First-principles data

crystal & symmetry & case & theory & calculated lowest direct bandgap [eV] & expt. \\
\hline
ordered W$_{0.75}$Mo$_{0.25}$O$_3$ & P4/mmm & - & LDA & 0.218 & - \\
K$_2$PtC$_2$ & P$\bar{3}$m1 & - & GW (G0W0 from PBE) & 1.552 & - \\
CdInGaSe$_4$ & I$\bar{4}$ & (110) biaxial strain, ε = -4.5% & PBEsol & 0.773 & - \\
Cd2ZnS3 & I-4m2 & - & HSE06@PBE & 2.256 & - \\
pyrite-type ZnSe2 & Pa-3 & - & LDA & 0.686 & - \\
half-Heusler TiPtSn & F$\bar{4}$3m & (001) biaxial strain, ε = -3% & PBEsol & 1.486 & - \\
NaCl-type SrO & - & external pressure of 4 GPa & HSE06@PBE & 5.070 & SrO (Fm-3m): smallest direct gap 5.79 eV (at X, at an unstated temperature, by optical measurements, on a single crystal) \\
wurtzite GaN & P6$_3$mc & - & PBE0@PBE & 3.571 & band gap 3.4 eV (hexagonal) \\
zinc-blende CdTe & F$\bar{4}$3m & ε_[111] = -0.5%, uniaxial & B3LYP & 1.887 & unstrained CdTe (zincblende, F-43m): band gap 1.56 eV (300 K) \\
GaBO$_3$ & R$\bar{3}$c & in the unit cell of ScBO$_3$ & PBE & 2.279 & - \\
ilmenite-type MgSnO$_3$ & R$\bar{3}$ & - & PBEsol & 2.911 & - \\
Al$_3$P$_2$As & Imm2 & - & PBE+D3 & 1.591 & - \\
WSe$_2$ & - & freestanding sheet, both in-plane lattice constants changed by +2% & r²SCAN & 1.418 & - \\
WSeTe & - & freestanding sheet & HSEsol & 2.020 & - \\
Al$_2$InGa$_3$As$_6$ & P31m & +1.6% biaxial (0001) strain at constant perpendicular cell length & HSE06@PBE & 0.936 & - \\
tetragonal PbTiO$_3$ & - & (100) biaxial strain, ε = +1.5% & PBEsol+U & 2.259 & - \\
ordered Hg$_{0.5}$Zn$_{0.5}$S & P3m1 & +2% biaxial (11$\bar{2}$0) strain at constant perpendicular cell length & PBE & 0.352 & - \\
Na2NiF6 & Fm-3m & - & HSEsol & 3.921 & - \\
TlGaSe2 & - & sheet & HSE06@PBE & 1.565 & - \\
rock-salt CsF & - & (001) biaxial strain, ε = +1% & PBEsol+D3 & 5.724 & - \\
PbSiC$_2$ & P3m1 & (10$\bar{1}$0) biaxial strain, ε = -1% & PW91 & 0.820 & - \\
Hf$_2$SnGeO$_8$ & Immm & -2.4% biaxial (001) strain at constant perpendicular cell length & HSE06 & 3.909 & - \\
Y$_2$O$_3$ & R$\bar{3}$c & (11$\bar{2}$0) biaxial strain, ε = -0.8% & PBE0@PBE & 6.945 & unstrained Y2O3 (cubic, Ia-3): band gap 5.6 eV \\
RbGaF4 & I-4m2 & - & HSE06@PBE & 7.623 & - \\
Ca2ZnAs2 & I4/mmm & - & HSE06@PBE & 1.537 & - \\
layered α-LiAlO$_2$ & - & (0001) biaxial strain, ε = -0.75% & HSE06@PBE & 8.570 & - \\
PbS & Fm$\bar{3}$m & in the unit cell of BaS & HSE06@PBE & 1.435 & unstrained PbS (rocksalt, Fm-3m): smallest direct gap 0.41 eV (300 K, direct) \\
ordered In$_{0.75}$Al$_{0.25}$N & C2/m & - & SCAN & 1.054 & - \\
In2Ga3Al3N8 & Pm & - & HSE06@PBE & 2.268 & - \\
ScAlO$_3$ & R3c & - & HSE06 & 6.867 & - \\
Sr$_4$RhTaO$_8$ & C2/m & - & r²SCAN & 1.312 & - \\
Al$_6$Se$_5$S & - & freestanding sheet & rev-vdW-DF2 & 2.053 & - \\